ordered Ba0.5Sr0.5Te (R3m, #160) by DFT (LDA) → volume 37.8 Å³/atom
Ir1 Mo4 Pt3 (Cmm2, #35) by PET-OMat-S (machine-learned potential) → volume 15.2 Å³/atom
CrB-type yttrium monosilicide (Cmcm, #63) by OFR2 → volume 21.3 Å³/atom
Cd1 Mg2 O3 (P-3m1, #164), (10-10) in-plane biaxial strain of -1.6% by mBEEF → volume 10.4 Å³/atom
Zr2CrFe3 (R-3m) by r2SCAN+rVV10 (remark: not the ground state; doubtful) → volume 14.8 Å³/atom
3R-MoSe2 (R3m) by vdW-DF2 → volume 23.8 Å³/atom
Cd1 Gd1 Ge2 Pt1 (F222, #22) by DFT-r2SCAN → volume 19.6 Å³/atom
Sr2Ca2Zn2BiAs3 (Cm) by PET-OMat-S (machine-learned potential) → volume 27.2 Å³/atom
Ba1 Be1 Ge1 O4 (Cm, #8) by MACE-MPA-0 (machine-learned potential) → volume 15.0 Å³/atom
Bi1 I6 In1 Rb2 (R3, #146), pressure: 1 GPa by DFT-r2SCAN → volume 45.1 Å³/atom
BaPdGeSi2 (I4mm) by DFT-HSE06 → volume 20.4 Å³/atom
4H-Ge (P63/mmc), +1.2% biaxial strain in the (11-20) plane by DFT-PBEsol → volume 23.3 Å³/atom [experiment: unstrained Ge (Fd-3m): volume 22.64 Å³/atom (298 K, diffraction)]
Gd3 Rb1 S6 Tl2 (C2/m, #12) by DFT-PBEsol → volume 26.0 Å³/atom
Mg2 Rh1 (C2/m, #12) by HISS → volume 17.0 Å³/atom
Mo1 Ru5 (P-62m, #189) by WC → volume 13.7 Å³/atom
Hf1 Pd1 Zn2 (P4/mmm, #123) by DFT-HSE06 → volume 16.6 Å³/atom
chalcopyrite AISe, -4.5% uniaxial strain parallel to [110] by DFT-PBEsol → volume 26.9 Å³/atom [experiment: unstrained AgInSe2 (I-42d): volume 27.00 Å³/atom (diffraction)]
Cd1 S1 Te2 Zn2 (I-4m2, #119) by DFT-HSE06 → volume 27.6 Å³/atom
Ca5 Sr1 Te6 (C2/m, #12) by PET-OMat-S (machine-learned potential) → volume 33.6 Å³/atom
Ba1 Mg1 Se4 Zr1 (P4/nbm, #125) by BEEF-vdW → volume 33.5 Å³/atom
B19 MoIr (Pmma, #51), (001) in-plane biaxial strain of -1% by MACE-MPA-0 (machine-learned potential) → volume 14.7 Å³/atom [experiment: unstrained MoIr (Pmma): volume 14.64 Å³/atom (diffraction)]
ordered AgSe0.5S0.5 (Cm, #8) by DFT-PBEsol → volume 19.7 Å³/atom
BeHgGeTe4 (I-4) by DFT-PBEsol → volume 29.3 Å³/atom
Bi1 In2 S6 Sb1 (Pmn21, #31) by DFT-PBEsol → volume 23.4 Å³/atom
Cl6 Ge1 K2 (I4/m, #87) by PET-MAD-S 1.6 (machine-learned potential) → volume 25.9 Å³/atom
potassium cyanide (Cc, #9) by DFT-PBEsol → volume 22.6 Å³/atom
Ni6 Sn1 Ta1 (P4/mmm, #123) by HISS → volume 12.0 Å³/atom
Bi1 Ca4 I1 S1 Se1 (I-4m2, #119) by DFT-PBEsol → volume 28.5 Å³/atom
Hg1 Te6 Zn5 (P3m1, #156) by DFT-r2SCAN → volume 29.7 Å³/atom
Co1 Fe2 Ni3 (P2/m, #10) by SevenNet-l3i5 (machine-learned potential) → volume 11.2 Å³/atom
ordered In0.25Ga0.75P (Pmm2, #25) by TM (remark: doubtful: the cell isn't fully relaxed) → volume 21.3 Å³/atom
ordered ScTe0.5Se0.5 (P-6m2, #187), +1.5% uniaxial strain parallel to [0001] by SG4 → volume 22.1 Å³/atom